First-principles data

Ge1 Ni1 (space group No. 129), cell parameters taken from NiSi by LDA (remark: without LO-TO splitting) → highest optical phonon frequency at Γ 347 cm^-1
Ga2 Hf1 Mo5 (space group No. 115) by HSE06 → stiffness matrix element C33 395.6 GPa, stiffness matrix element C44 64.62 GPa, Poisson's ratio νH in the Hill approximation 0.310, polycrystalline longitudinal elastic wave velocity vl 5.738 km s⁻¹, shear sound speed (polycrystalline) 3.012 km s⁻¹, Debye temperature from elastic constants 401.2 K
Ge1 S1 Se1 Sr1 (space group No. 123) by r²SCAN → enthalpy of formation -1.14 eV atom⁻¹
Au2 K1 (space group No. 74) by PBEsol → V/N 24.5 Å³/atom [measured: Au2 K1 (P63/mmc): volume = 22.34 Å³/atom (diffraction)]
Al1 Cd2 N1 O2 (space group No. 36) by PBEsol → effective mass of electrons 0.24 m0
Mn (space group No. 166), +1% biaxial strain parallel to (0001) by r²SCAN → DOS within ~0.2 eV of EF 1.323 states/eV per atom, avg. Fermi velocity vF 2.883 10⁵ m/s, ΔE vs. the undeformed cell 3.958 meV per atom, mean in-plane stress (negative in compression) 5.810 GPa
Ag1 Cs1 F6 Fr2 (space group No. 225) by LDA → calculated energy gap 0.00 eV
As1 Ga1 In1 P1 (space group No. 25) by PBEsol → lowest ω_opt(Γ) (< 0 if imaginary) 67.29 cm^-1, average κL at room temperature 25.64 W/m-K, orientation-averaged phonon thermal conductivity at room temperature for isotopically pure material 25.83 W/m-K
Cd3 S1 Se2 (space group No. 71) by r²SCAN → enthalpy of formation -0.68 eV atom⁻¹
Ba1 S3 Sr2 (space group No. 164) by r2SCAN-L → enthalpy of formation -2.37 eV atom⁻¹
C1 Cl1 N1 (space group No. 59), P = 6 GPa by GW (G0W0 from PBE) → calculated energy gap 7.78 eV
B3 P2 Sb1 (space group No. 44) by HSE06 → calculated energy gap 1.19 eV
Hf1 P2 S2 Zr1 (space group No. 44) by PBEsol → calculated energy gap 0.00 eV
ordered PbS₀.₂₅Te₀.₇₅ (space group No. 12), +0.75% strain applied along the [010] axis by MACE-MPA-0 (machine-learned potential) → ΔE vs. the undeformed cell 0.248 meV per atom, axial stress under uniaxial loading (tensile positive) 0.320 GPa
ordered CoS₀.₅Te₀.₅ (space group No. 115) by PET-OMat-S (machine-learned potential) (remark: doubtful: the cell is unstable against strain in DFT) → stiffness matrix element C11 134.9 GPa, stiffness matrix element C12 113.3 GPa, stiffness matrix element C13 83.11 GPa, stiffness matrix element C33 87.83 GPa, stiffness matrix element C44 -1.97 GPa
ordered Si₀.₅Ge₀.₅ (space group No. 69), P = 3 GPa by PBEsol → calculated energy gap 0.00 eV [measured: Si0.5Ge0.5 (alloy, amorphous): optical gap = 1.43 eV (film, hydrogenated a-Si,Ge:H, about 50 at.% Ge, magnetron sputtered, Tauc plot)]
I4 Mg1 V1 (space group No. 166), +3.6% strain applied along the [112̄0] axis by LDA → lowest ω_opt(Γ) (< 0 if imaginary) 21.49 cm^-1
Mo2 S8 Sn1 W1 (space group No. 187) by rVV10 → V/N 19.6 Å³/atom
Ag1 Cu1 Zn2 (space group No. 139) by PBEsol → resistivity ρ at 300 K 4.4 μΩ cm
ordered Ba₂Si₀.₅Ge₀.₅ (space group No. 166) by PET-OMAD-S (machine-learned potential) → stiffness matrix element C44 16.04 GPa, Poisson's ratio νH in the Hill approximation 0.257, polycrystalline longitudinal elastic wave velocity vl 2.594 km s⁻¹, shear sound speed (polycrystalline) 1.483 km s⁻¹, Debye temperature from elastic constants 142.2 K
Al1 Rb1 Te2 (space group No. 15) by mBEEF (remark: doubtful: it relaxed to a cell whose proportions differ from the given one's by over 8%) → effective mass of electrons 0.82 m0
Co1 Cu2 (space group No. 164) by EAM (force field) → lowest ω_opt(Γ) (< 0 if imaginary) 93.31 cm^-1
GaAlAsSb (space group Pmc21) by r²SCAN → enthalpy of formation -0.36 eV atom⁻¹
Cu2 Hg2 S5 Sc2 Te1 (space group No. 1) by HSE06 → enthalpy of formation -0.91 eV atom⁻¹